First-principles data

Al<sub>5</sub>PtTi<sub>4</sub> (space group #123); PET-OMat-S (machine-learned potential); volume per atom 16 Å³ per atom
UGeS (space group #139); DFT (LDA); volume per atom 18 Å³ per atom [expt.: UGeS (P4/nmm): volume = 20.11 Å³/atom (diffraction)]
LiPdV<sub>2</sub> (space group #123); hybrid DFT (HSE06); volume per atom 13 Å³ per atom
RhCo (space group #62); MACE-MPA-0 (machine-learned potential); volume per atom 13 Å³ per atom
ZnHg<sub>4</sub>Se<sub>2</sub>Te<sub>3</sub> (space group #160); DFT-PBEsol; volume per atom 31 Å³ per atom
Au2In2Sb (space group P3m1), at 1 GPa; DFT (r2SCAN); volume per atom 24 Å³ per atom
InAl<sub>5</sub>Ag<sub>9</sub> (space group #146); DFT (r2SCAN); volume per atom 19 Å³ per atom
Np (space group P4/nmm), +1% biaxial strain in the (001) plane; DFT-PBEsol; volume per atom 18 Å³ per atom [expt.: unstrained Np (Pnma): volume = 19.22 Å³/atom (diffraction)]